Computed values

PBEsol predicts that cubic triniobium tin (Nb$_{3}$Sn) (Pm$\bar{3}$m) has a volume of 18.2 Å³ per atom. Measurements on Nb3Sn (Pm-3n) find a volume of 18.33 Å³/atom (diffraction).

PBE predicts that ψ-Au$_{3}$In$_{2}$ ((0001) plane strained biaxially by +1.2%) has a volume of 22.4 Å³ per atom.

GFN1-xTB (tight binding) gives orthorhombic N$_{5}$Ti$_{3}$V$_{2}$ (Immm) a volume of 8.3 Å³ per atom.

PBE predicts that PdNiGe2 (Pmn21) has a volume of 15.2 Å³ per atom.

PBE gives rhombohedral Fe$_{5}$Mn$_{2}$ (R$\bar{3}$m) (+4.5% strain applied along the [0001] axis) (remark: doubtful) a volume of 10.7 Å³ per atom.

PET-OMat-S (machine-learned potential) gives monoclinic NbO$_{5}$V (Cc) (+3% strain applied along the [001] axis) a volume of 12.0 Å³ per atom.

PBEsol predicts that eta-Cu2In (P63/mmc) has a volume of 14.7 Å³ per atom.

MACE-MPA-0 (machine-learned potential) predicts that tetragonal Ca$_{4}$OPSb (I4mm) has a volume of 24.5 Å³ per atom.

PBE gives rhombohedral CNTi$_{2}$ (R$\bar{3}$m) ((0001) plane strained biaxially by +3%) a volume of 10.3 Å³ per atom.

PBE predicts that CuAu-ordered GaInSb$_{2}$ (P$\bar{4}$m2) ((110) plane strained biaxially by -3%) has a volume of 32.1 Å³ per atom.

MACE-MPA-0+D3(BJ) (machine-learned potential) predicts that rhombohedral BiSbSe$_{3}$ (R3m) (-0.5% strain applied along the [11$\bar{2}$0] axis) has a volume of 27.3 Å³ per atom.

PBEsol gives CsCl-type GaNi a volume of 12.0 Å³ per atom. In the lab, it shows a volume of 12.02 Å³/atom (diffraction).

r2SCAN predicts that purple plague (AuAl$_{2}$) (Fm$\bar{3}$m) (+0.5% strain applied along the [111] axis) has a volume of 18.1 Å³ per atom. In the lab, unstrained AuAl2 (Fm-3m) shows a volume of 18.00 Å³/atom (diffraction).

PBEsol gives tetragonal CuIn$_{2}$LiSe$_{4}$ (I$\bar{4}$) ((001) plane strained biaxially by -1%) a volume of 24.7 Å³ per atom.

PBE gives Ta2Tc3Fe (P63/mmc) a volume of 15.3 Å³ per atom.

PET-MAD-S 1.6 (machine-learned potential) predicts that orthorhombic Ag$_{2}$AsClTl$_{2}$ (Pmn2$_{1}$) (+1% strain applied along the [001] axis) has a volume of 28.0 Å³ per atom.

PBEsol predicts that Ba4HfZrTi2O12 (I4/mmm) (+1% biaxial strain in the (001) plane) has a volume of 13.8 Å³ per atom.

SCAN gives cubic platinum monobismuthide (PtBi) (Pm$\bar{3}$m) a volume of 20.9 Å³ per atom. As measured, PtBi (P63/mmc) has a volume of 22.13 Å³/atom (diffraction).

LDA gives hexagonal Ag$_{2}$CuSn (P$\bar{6}$m2) (P = 4 GPa) a volume of 16.4 Å³ per atom.

PBE predicts that hexagonal AuNiSn$_{2}$ (P$\bar{6}$m2) ((0001) plane strained biaxially by -3.6%) has a volume of 19.8 Å³ per atom.

PET-OMat-S (machine-learned potential) predicts that hexagonal Ga$_{2}$La (P6/mmm) ((0001) plane strained biaxially by -0.5%) has a volume of 24.0 Å³ per atom. Measurements on unstrained Ga2La (P6/mmm) find a volume of 23.79 Å³/atom (diffraction).

PET-OMAD-S (machine-learned potential) gives rhombohedral AlIn$_{2}$N$_{5}$Sc$_{2}$ (R3m) a volume of 11.1 Å³ per atom.

PBE gives monoclinic Al$_{5}$Co$_{2}$Rh$_{3}$ (C2/m) a volume of 12.8 Å³ per atom.

PBE predicts that Ga2AlN3 (P3m1) (+1% biaxial strain in the (0001) plane) has a volume of 11.6 Å³ per atom.